At the r²SCAN+D3(BJ)-ATM level, Zn substituting for Hg in Cd2Hg2SeTe3 (space group P-4m2) (1 in 8) shows a theoretical largest gap near EF of 0.242 eV and a theoretical energy gap between occupied and unoccupied states of 0.242 eV.

At the HSE level, Ir substituting for Zn in LiNbO3-type ZnTiO3 (space group R3c) (1 in 8) shows a theoretical largest gap near EF of 2.728 eV, a theoretical energy gap between occupied and unoccupied states of 0.000 eV, a net μ_spin per cell of 1 Bohr magnetons and a largest atomic spin magnetic moment of 0.143 Bohr magnetons. When undoped ZnTiO3 (R-3) is measured, the band gap is 3.06 eV.

At the HSE06+D3(BJ) level, a Ge dopant on a S site in cinnabar (HgS) (space group P3221, trigonal) (1/12 substitution) (remark: doubtful) shows a theoretical largest gap near EF of 0.850 eV. As measured, undoped HgS (P3121) has a band gap of 2.1 eV (red form).

According to optB88-vdW, a Ti dopant on an In site in h-YInO3 (1/6 substitution) has a theoretical largest gap near EF of 2.379 eV and a theoretical energy gap between occupied and unoccupied states of 0.000 eV. Experimentally, undoped YInO3 (P63cm) has a band gap of 3.8 eV (powder, diffuse reflectance edge).

According to r²SCAN+D3(BJ), a neutral Y vacancy in Y2Sc4InN7 (space group R-3m) (42-atom cell) (remark: doubtful: the moment doesn't fit the electron count, so bands are partly filled on this k-mesh) has a theoretical largest gap near EF of 0.800 eV and a theoretical energy gap between occupied and unoccupied states of 0.000 eV.

At the HSE level, a Ba dopant on a Rb site in CsRbOsO4 (space group I-4, tetragonal) (1/4 substitution) shows a theoretical largest gap near EF of 2.248 eV, a theoretical energy gap between occupied and unoccupied states of 0.141 eV, a net μ_spin per cell of 1 Bohr magnetons and a largest atomic spin magnetic moment of 0.173 Bohr magnetons.

According to PBEsol0, As substituting for O in NiAs-type BaO (space group P63/mmc) (1 in 24) has a theoretical largest gap near EF of 2.007 eV, a theoretical energy gap between occupied and unoccupied states of 2.007 eV, a net μ_spin per cell of 1 Bohr magnetons and a largest atomic spin magnetic moment of 0.587 Bohr magnetons. In experiments on undoped BaO (Fm-3m), the band gap is 4.2 eV (single crystal).

According to rVV10, a Mg dopant on a Bi site (6-fold site) in ordered BiSeCl0.5I0.5 (space group P3m1, trigonal) (1/8 substitution) has a theoretical largest gap near EF of 1.406 eV and a theoretical energy gap between occupied and unoccupied states of 0.000 eV.